Calculated properties

DFT (PBEsol) predicts that SnSi4C5 (R3m, rhombohedral) has a theoretical largest eigenvalue gap in the neighborhood of the Fermi level of 0.670 eV and a theoretical energy gap between occupied and unoccupied states of 0.670 eV. rev-vdW-DF2 predicts that the neutral Hf vacancy (3-fold site) in Hf2SSeTe2 (P3m1, trigonal) (pure-element reservoirs, 24-atom supercell) has a formation energy E_f of 4.43 eV. DFT (PBEsol) predicts that Ag substituting for Au in Mg5Au (R32) (1 in 4) (remark: doubtful) has a DOS within ~0.4 eV of EF of 0.342 states/eV per atom. optB88-vdW predicts that a neutral W-on-vanadium antisite defect (site 1 of 2) in MoWV2S8 (Pmm2, orthorhombic) (24-atom supercell) (remark: doubtful) has a DOS within ~0.4 eV of EF of 0.374 states/eV per atom. HSE06@PBE predicts that the (111) surface of SrH2 (Fm-3m) (10.2 Å film) has an E_vac − E_CBM of 2.19 eV. DFT (PBEsol) gives Nb substituting for Ta in YTaW4 (F-43m) (1 in 4) an energy of substitution of 0.03 eV. DFT (PBEsol) gives the (100) surface of La2Sb (I4/mmm) (4.6 Å film) a mean NN distance of 3.183 Å, a geometric slab thickness excluding atomic radii of 3.156 Å and a minimum nearest-neighbour distance of 3.150 Å. optB88-vdW gives the neutral S vacancy in PtS2 (P-3m1, trigonal) (supercell size: 27 atoms, chemical potential limit: S-rich) (remark: doubtful: it includes the strain energy of another functional's geometry) a formation energy E_f of 2.00 eV. DFT (r2SCAN) predicts that a sheet of WSeTe (P63mc) (4 layers) (remark: doubtful) has an E_vac − E_CBM of 5.49 eV. DFT (PBEsol) predicts that a neutral Li interstitial in Al2Ga5InN8 (I-4m2, tetragonal) (32-atom supercell) has a max. displacement of host atoms of 0.133 Å. r2SCAN+D3(BJ) gives Hf3SSe5 (R3) an orientationally averaged effective hole mass (harmonic average) of 0.348 m0. DFT (PBEsol) predicts that the NiAs-type SnIr (10-10) surface (thickness t = 6.9 Å) has a surface formation energy of 1.34 J/m². BLYP predicts that CuO (P4_2/mmc, tetragonal) has a DOS within ~0.2 eV of EF of 0.552 states/eV per atom and an average Fermi velocity of 2.957 10⁵ m/s. DFT (r2SCAN) predicts that a C dopant on a N site (next to 3 Hf and 3 Zr) in ZrHfN2 (C2/m, monoclinic) (6.25% C doping) has a unit-cell parameter a of 10.69 Å, a b of 3.223 Å, a c lattice constant of 5.609 Å, an average nearest-neighbor distance at the 6-coordinate dopant site of 2.258 Å and a ΔV_atom/V_atom of 0.533 %. DFT (r2SCAN) gives a neutral Ge-on-Si antisite defect (site 4 of 5) in W2Ta2Ge3Si5 (Pm, monoclinic) (24-atom supercell) a mean outward relaxation of the nearest neighbours around the defect of 0.022 Å and a max. displacement of host atoms of 0.030 Å. DFT (PBEsol) predicts that Ga substituting for Sn in Cu2ZnSnS4 (I-4) (1 in 4) has an energy of substitution of -0.67 eV. As measured, bulk NaNO2 (Imm2) has an optical gap of 3.22 eV (77 K, optical absorption onset). HSE06@PBE predicts that the ferroelectric NaNO2 (100) surface (thickness t = 7.1 Å) has a theoretical band gap Eg of 4.41 eV. DFT (PBEsol) predicts that a neutral Zn-on-Si antisite defect (site 2 of 2) in ZnSiO3 (Imm2, orthorhombic) (30-atom supercell) has a mean outward relaxation of the nearest neighbours around the defect of 0.169 Å and a max. displacement of host atoms of 0.231 Å. DFT (PBE) gives the Cu2Au (11-20) surface (P-3m1, trigonal) (thickness t = 6.8 Å) a surface formation energy of 1.14 J/m². DFT (LDA) gives a neutral Te self-interstitial in Sb4Te5Se (P1, triclinic) (pure-element reservoirs, 30-atom supercell) (remark: doubtful: it includes the strain energy of another functional's geometry) a formation energy E_f of 1.55 eV. PBE+D3(BJ) predicts that W2S3Se (P2/m, monoclinic) has a unit-cell parameter a of 5.508 Å, a b of 3.184 Å, a c lattice constant of 12.32 Å, a calculated density of 8.345 g/cm3, a mean NN distance of 2.426 Å and a conventional unit-cell parameter β of 90.49 degrees. PET-MAD-S 1.6 (machine-learned potential) predicts that NbMoW2Te8 (Pm) (remark: doubtful: it includes the strain energy of another functional's geometry) has a formation energy from the elements of -0.23 eV atom⁻¹. PET-OMAD-S (machine-learned potential) gives Sc4Y2AlGaN8 (Fmmm) a V/N of 11.4 Å^3/atom. Experiment gives bulk BN (cubic, F-43m) a band gap of 6.4 eV. HSE03 gives the (110) surface of BN (F-43m) (6.4 Å film) a theoretical band gap Eg of 3.36 eV.